First-principles data

[rVV10] Mo2WS4Te2 in Cm, no. 8, +2% [010] uniaxial strain: cell volume per atom = 21 A^3/atom
[HSE06] ScSbNi2O6 in R3, no. 146, biaxially strained by -1.5% in the (11-20) plane (remark: not the ground state; without LO-TO splitting): ω_max(Γ) = 742 1/cm [lab value: unstrained ScSbNi2O6 (R3): highest zone-centre phonon 723 cm⁻¹ (polycrystal, unpolarised Raman)]
[r²SCANh] Au2ThCs2Se4 in C2/m, no. 12: computed smallest direct gap = 2.234 eV
[PBEsol+U] YVSe4 in I41/a: mh* (harmonic average over directions) = 0.996 m0
[r²SCAN] Sr2GeO4 in P2_1/m, no. 11, at p = 4 GPa: cell length a = 5.609 Å, lattice constant b = 5.673 Å, unit-cell parameter c = 6.927 Å, theoretical density = 5.000 g/cc, mean NN distance = 1.949 Å
[PBEsol] WP2 in Cmc21: cell volume per atom = 14 A^3/atom [lab value: volume 14.64 Å³/atom (diffraction)]
[r²SCAN] Ti2Tl2O7 in C2/m, no. 12: static relative permittivity = 17
[LDA] V6RhPd in Pm-3: heat of formation = -0.2 eV/atom
[PBEsol] AgSrIBr5 in P1, no. 1: theoretical density = 4.105 g/cc, mean NN distance = 2.634 Å, cell length a = 4.739 Å, lattice constant b = 7.682 Å, unit-cell parameter c = 8.059 Å, average distance between each Br atom and its closest neighbour = 2.549 Å
[PBEsol] MoIr3 in Pm-3m: Γ-point frequency of the computational cell's topmost phonon branch = 195.6 1/cm, Poisson's ratio (Hill) = 0.238, longitudinal wave speed cL in a polycrystal = 5.915 km s⁻¹, polycrystalline shear wave velocity = 3.466 km s⁻¹, θD^el = 471.8 K
[MACE-MPA-0 (machine-learned potential)] Ag3Zr2 in P4/nmm, no. 129: heat of formation = -0.1 eV/atom
[HSE06] chalcopyrite MgSiN2 in I-42d, +4.5% uniaxial strain along [110], other dimensions held: computed smallest direct gap = 4.946 eV [lab value: MgSiN2 (Pna21): smallest direct gap 6.35 eV (film, optical transmittance)]
[PBEsol] Sc2TiZnC in P4/mmm: lowest zone-center optical phonon frequency (negative if imaginary) = 115.7 1/cm
[LDA] TiZrHfS6 in Cm, no. 8: mh* (harmonic average over directions) = 0.651 m0
[r²SCAN] ScAgSn in P63mc (remark: doubtful): ab-plane electron-phonon resistivity at 300 K = 26.25 μΩ·cm, c-axis electron-phonon resistivity at 300 K = 74.18 μΩ·cm, total EPC strength λ = 0.087, conduction-electron mean free path at 300 K = 22.66 nm
[SevenNet-l3i5 (machine-learned potential)] Cu2RbSc3O6 in C2/m, no. 12 (remark: doubtful: the cell and its end members may not have kept one structure): mixing energy relative to ScCuO2 and ScRbO2 in the R-3m structure = 116.3 meV per atom
[PBEsol] NbTaV in I4mm, no. 107: direction-averaged ρλ = 4.792 10⁻¹⁶ Ω m², basal-plane ρλ = 4.231 10⁻¹⁶ Ω m², c-axis resistivity–mean free path product = 6.523 10⁻¹⁶ Ω m², Poisson's ratio (Hill) = 0.402, longitudinal wave speed cL in a polycrystal = 4.701 km s⁻¹, polycrystalline shear wave velocity = 1.901 km s⁻¹
[PET-OMat-S (machine-learned potential)] Mo2Zr2C3 in R-3m, no. 166: lowest zone-center optical phonon frequency (negative if imaginary) = 100.1 1/cm
[SG4] In4PBi3 in P-43m, no. 215: computed Eg = 0.0 eV
[PBEsol] MgZnO2 in P-4m2: cell volume per atom = 12 A^3/atom
[GAM] RbNa2CuO2 in I4/mmm (remark: doubtful: it relaxed to a cell whose proportions differ from the given one's by over 8%): cell volume per atom = 18 A^3/atom
[HSE06] WTi2C2 in R3m, no. 160: computed Eg = 0.0 eV
[PBEsol] ZnCd2Mg3Te6 in P3m1, no. 156 (remark: without LO-TO splitting): ω_max(Γ) = 276 1/cm
[PBEsol] BiAgSr in P-6m2, no. 187: electronic density of states near the Fermi level (within about 0.2 eV) = 0.262 states/eV per atom, mean Fermi speed = 3.957 10⁵ m/s
[r²SCAN] Mn2OSe in Fdd2, no. 43: heat of formation = -1.4 eV/atom
[r²SCAN] ScLu3Zr2 in P-62m: electronic density of states near the Fermi level (within about 0.2 eV) = 1.379 states/eV per atom
[r²SCAN] AlIn2BP4 in Amm2, no. 38: cell volume per atom = 21 A^3/atom
[r²SCAN] GaLaSi in Pmmm, no. 47: heat of formation = -0.8 eV/atom
[HSE06] RuLuNaH6 in F-43m, no. 216, +4.5% shear deformation between [110] and [001]: computed Eg = 4.0 eV
[PBEsol] Tl2La2SSe3 in P3m1, no. 156: elastic stiffness coefficient c13 = 28.82 GPa, elastic stiffness coefficient c33 = 61.12 GPa, elastic stiffness coefficient c44 = 20.27 GPa, Poisson's ratio (Hill) = 0.300, longitudinal wave speed cL in a polycrystal = 3.172 km s⁻¹, polycrystalline shear wave velocity = 1.697 km s⁻¹
[PET-OMat-S (machine-learned potential)] Zn2SrGeSi in I4mm, no. 107 (remark: without LO-TO splitting): ω_max(Γ) = 311 1/cm
[GFN1-xTB (tight binding)] ordered In0.75Al0.25P in R3m, no. 160: cell volume per atom = 25 A^3/atom